DFT results

trigonal SnTaVS6 in P312, trigonal, nanosheet, 2 layers thick by PBE+D3(BJ) (remark: doubtful: the cells may differ in a second way, such as a distortion that only some of them made, so their differences needn't come from the stated change) => cleavage energy E_cl 0.45 J m-2
cuprite (dicopper oxide), (111) surface plane, thickness t = 4.9 Å by vdW-DF-C09 (remark: doubtful: it includes the strain energy of another functional's geometry) => γ_surf 1.20 J m-2
pyrite-type palladium diselenide, (001) surface plane, thickness t = 9.5 Å by DFT-LDA => work function 5.02 eV [experiment: PdSe2 (puckered pentagonal layered, Pbca): work function = 4.88 eV (film, 20 layers, Kelvin probe force microscopy)]
Ta2O5 in Cmmm, (110) surface, 11.1 Å film by MACE-MPA-0 (machine-learned potential) => γ_surf 0.59 J m-2
HfZrAl6 in I4mm, (100) surface, 4.0 Å film by GGA-PBE (remark: doubtful: it includes the strain energy of another functional's geometry) => γ_surf 1.73 J m-2
FeSe (ferrous selenide), phosphorus on the selenium site in a sheet, P doping level: 25% by GGA-PBEsol (remark: doubtful) => work function 4.55 eV
beta-cobalt metal, (001) surface plane, thickness t = 5.2 Å by GGA-PBEsol => mean NN distance 2.423 angstrom, z_max − z_min of the slab's atomic positions 3.382 angstrom, minimum nearest-neighbour distance 2.423 angstrom
alpha-LiAlO2 in R-3m, Ge substituting for Al, under +1% of biaxial strain in the (0001) plane ({111} on the underlying cubic axes), 1 in 13 by PBEsol+D3(BJ) => theoretical largest eigenvalue gap in the neighborhood of the Fermi level 3.701 eV, theoretical HOMO-LUMO energy gap ΔE_HL 0.276 eV